According to PBEsol+D3(BJ), tetragonal Ag<sub>2</sub>CdGeS<sub>4</sub> in No. 121 (-2% uniaxial deformation along [100]) has a strain energy of 0.556 meV atom⁻¹ and a tension-positive uniaxial stress of -0.372 GPa.
At the GFN1-xTB (tight binding) level, monoclinic AlB<sub>3</sub>NAs<sub>3</sub> in No. 6 shows a D(E) averaged from about 0.2 eV below to about 0.2 eV above E<sub>F</sub> of 0.237 states/eV per atom.
According to MS0, cubic IrPt<sub>7</sub> in No. 225 has a D(E) averaged from about 0.2 eV below to about 0.2 eV above E<sub>F</sub> of 1.666 states/eV per atom.
At the PET-OMat-S (machine-learned potential) level, cubic MgScIrGe in No. 216 shows a Hill-averaged shear modulus G<sub>H</sub> of 31.62 GPa, an aggregate Young's modulus Y (VRH) of 87.12 GPa, a C11 of 126.6 GPa, a C12 of 114.4 GPa, a C44 of 78.58 GPa and a Poisson's ratio from the Hill-averaged bulk and shear moduli of 0.377.
According to PET-OMAD-S (machine-learned potential), trigonal ordered In<sub>0.75</sub>Al<sub>0.25</sub>As in No. 156 (+0.75% biaxial strain parallel to (0001)) (remark: without LO-TO splitting) has a highest optical phonon frequency at Γ of 337 cm^-1.
At the DFT-r2SCAN level, trigonal NaRhTe<sub>2</sub> in No. 164 shows an E<sub>f</sub> of -0.71 eV atom⁻¹.
At the r2SCAN+rVV10 level, rhombohedral NiCoGe<sub>2</sub>Si<sub>2</sub> in No. 160 shows an E<sub>f</sub> of -0.24 eV atom⁻¹.
According to SevenNet-l3i5 (machine-learned potential), tetragonal MgCu<sub>2</sub>Ga in No. 123 (remark: doubtful: it relaxed to a cell whose proportions differ from the given one's by over 8%; without LO-TO splitting) has a highest optical phonon frequency at Γ of 293 cm^-1.
According to MACE-MPA-0 (machine-learned potential), tetragonal Y<sub>2</sub>CoPtB in No. 123 (+3% biaxial strain parallel to (110)) has a volume per atom of 19.2 Å3/atom.
According to r2SCAN+D3(BJ), monoclinic Ba<sub>3</sub>Sr<sub>3</sub>Se<sub>2</sub>Te<sub>4</sub> in No. 5 (remark: doubtful) has a conduction-band effective mass of 0.39 m₀.
At the DFT-r2SCAN level, rhombohedral Zn<sub>2</sub>BiSbO<sub>6</sub> in No. 148 shows a lowest Γ-point phonon frequency excluding acoustic modes (imaginary reported as negative) of -34.73 cm^-1, a direction-averaged optical dielectric constant of 4.674, a zero-frequency electronic refractive index (directional average) of 2.162 and a birefringence (n<sub>e</sub> − n<sub>o</sub>) of 0.086.
According to EV93, hexagonal HfSiC<sub>2</sub> in No. 186 has a direction-averaged hole mass m<sub>h</sub> (harmonic mean) of 0.505 m₀.
At the TM level, tetragonal Ti<sub>3</sub>Mo<sub>2</sub>Pt in No. 123 (under 2 GPa) shows a volume per atom of 15.4 Å3/atom.
At the SCAN level, tetragonal MnZn<sub>2</sub>CoSe<sub>4</sub> in No. 111 (-0.75% uniaxial deformation along [001]) shows a largest atomic spin magnetic moment of 4.268 μB.
At the vdW-DF2 level, rhombohedral RbNbO<sub>3</sub> in No. 160 shows a volume per atom of 14.8 Å3/atom. As measured, RbNbO3 (P-1) has a volume of 17.24 Å³/atom (diffraction).
At the DFT-r2SCAN level, CdMgS2 in Pmn21 (-1.2% uniaxial strain along [001]) shows a calculated smallest direct gap of 2.537 eV.
According to DFT-HSE06, Heusler MnCo<sub>2</sub>Ge (+0.8% uniaxial deformation along [111]) (remark: without LO-TO splitting) has a highest optical phonon frequency at Γ of 279 cm^-1.
According to PET-OMAD-S (machine-learned potential), rhombohedral NaZr<sub>2</sub>BiTe<sub>2</sub> in No. 166 (remark: without LO-TO splitting) has a highest optical phonon frequency at Γ of 210 cm^-1.
According to DFT-r2SCAN, monoclinic SiC in No. 8 (under 3 GPa) has a lowest Γ-point phonon frequency excluding acoustic modes (imaginary reported as negative) of 250.3 cm^-1.
At the N12 level, ZrTiZn in I4mm shows a volume per atom of 17.9 Å3/atom.
According to DFT-HSE06, YTaN2 in P63/mmc has a calculated VBM–CBM gap of 0.00 eV.
At the M08-HX level, SnSi3 in Imm2 (-1.6% uniaxial strain along [001]) shows a calculated VBM–CBM gap of 2.46 eV.
According to DFT-PBEsol, hexagonal ordered Mg<sub>0.75</sub>Cd<sub>0.25</sub>O in No. 187 (remark: without LO-TO splitting) has a highest optical phonon frequency at Γ of 581 cm^-1.
According to DFT-PBEsol, orthorhombic Sc<sub>3</sub>NiCu<sub>2</sub> in No. 65 has a D(E) averaged from about 0.2 eV below to about 0.2 eV above E<sub>F</sub> of 0.691 states/eV per atom.